Simulation summary

rSCAN run on GeSSe (P3m1, No. 156) (remark: doubtful: it includes the strain energy of another functional's geometry) finished: heat of formation = -0.2 eV/atom
TPSS run on In4PAs3 (P3m1, No. 156) (remark: doubtful: it includes the strain energy of another functional's geometry) finished: heat of formation = -0.2 eV/atom
rVV10 run on Mn2PBr (P3m1, No. 156) finished: heat of formation = -0.2 eV/atom
PBE+D3(BJ) run on InGa3TeSe3 (P3m1, No. 156) finished: heat of formation = -0.4 eV/atom
PET-OMat-S (machine-learned potential) run on Au2In (Amm2, No. 38) finished: heat of formation = -0.1 eV/atom
DFT-PBE run on LiTaO3 (P4/mbm) finished: heat of formation = -2.6 eV/atom [observed: LiTaO3 (rhombohedral, R3c): formation enthalpy = -1416 kJ/mol (powder, 298 K, oxide melt solution calorimetry with thermochemical cycle)]
DFT-PBEsol run on La2ScAlO6 (P-6m2, No. 187) (remark: doubtful: it includes the strain energy of another functional's geometry) finished: heat of formation = -3.3 eV/atom
DFT-PBE run on HfSi3C2Ge2 (P3m1) finished: heat of formation = 0.1 eV/atom
PET-MAD-S 1.6 (machine-learned potential) run on Sn3Si5 (Cm) finished: heat of formation = 0.1 eV/atom
DFT-PBEsol run on Sc4InAlN6 (Cm) finished: heat of formation = -1.5 eV/atom
PET-MAD-S 1.6+D3(BJ) (machine-learned potential) run on HfTiCl8 (P2, No. 3) finished: heat of formation = -2.0 eV/atom
PET-MAD-S 1.6 (machine-learned potential) run on ReGe2 (I4/mmm, No. 139) finished: heat of formation = 0.3 eV/atom [observed: ReGe2 (phase not stated): formation enthalpy = -8.37 kJ/mol (vapor-tension measurements)]
rVV10 run on Ge2InGaTe5 (P3m1) finished: heat of formation = -0.1 eV/atom
DFT (r2SCAN) run on Ga2AlBi3 (P63mc, No. 186) (remark: doubtful: it includes the strain energy of another functional's geometry) finished: heat of formation = 0.0 eV/atom
DFT-PBE run on Cd2MnZnTe4 (Cm, No. 8) finished: heat of formation = -0.4 eV/atom
revTPSS run on SrBaPb2S6 (I-42m, No. 121) (remark: doubtful: it includes the strain energy of another functional's geometry) finished: heat of formation = -1.0 eV/atom
SevenNet-l3i5 (machine-learned potential) run on ScPb2NbO6 (P4/mmm, No. 123) finished: heat of formation = -2.2 eV/atom
PET-OMAD-S+D3(BJ) (machine-learned potential) run on HgZnTe2 (C2/m, No. 12) finished: heat of formation = -0.1 eV/atom
PET-OMat-S (machine-learned potential) run on TaNbC2 (P4/mmm) finished: heat of formation = -0.6 eV/atom
SevenNet-l3i5 (machine-learned potential) run on AgBiOTe (P4/nmm, No. 129) finished: heat of formation = -0.6 eV/atom
DFT-PBEsol run on Sc4InB2N7 (Cm, No. 8) (remark: doubtful: it includes the strain energy of another functional's geometry) finished: heat of formation = -1.1 eV/atom
DFT-PBE run on AgLiO (P63/mmc) finished: heat of formation = -0.8 eV/atom
r2SCAN+rVV10 run on CoNiGe2 (Pmn21, No. 31) (remark: doubtful: it includes the strain energy of another functional's geometry) finished: heat of formation = -0.2 eV/atom
r2SCAN+rVV10 run on AuCuNiSn (F-43m) (remark: doubtful: it includes the strain energy of another functional's geometry) finished: heat of formation = 0.1 eV/atom
DFT (LDA) run on GaInN2 (P4/mmm) (remark: doubtful: it includes the strain energy of another functional's geometry) finished: heat of formation = -0.1 eV/atom
DFT-PBE run on Pt2NiCu3 (P-3m1, No. 164) finished: heat of formation = -0.1 eV/atom
DFT (r2SCAN) run on In2Al2AsSb3 (Pmm2) finished: heat of formation = -0.3 eV/atom
SCAN run on LiFe2AgO6 (R32, No. 155) (remark: doubtful: it includes the strain energy of another functional's geometry) finished: heat of formation = -1.1 eV/atom
r2SCAN+D3(BJ)-ATM+SOC run on WMoS2Se2, two-dimensional (2D) nanosheet (remark: doubtful: it includes the strain energy of another functional's geometry) finished: heat of formation = -0.8 eV/atom
SevenNet-l3i5+D3(BJ) (machine-learned potential) run on Ba2Hf7S16 (R-3) finished: heat of formation = -1.8 eV/atom
MACE-MPA-0 (machine-learned potential) run on TaNbSe5 (Imma, No. 74) finished: heat of formation = -0.4 eV/atom
PET-MAD-S 1.6 (machine-learned potential) run on Na4Au2SbAs (Amm2, No. 38) finished: heat of formation = -0.6 eV/atom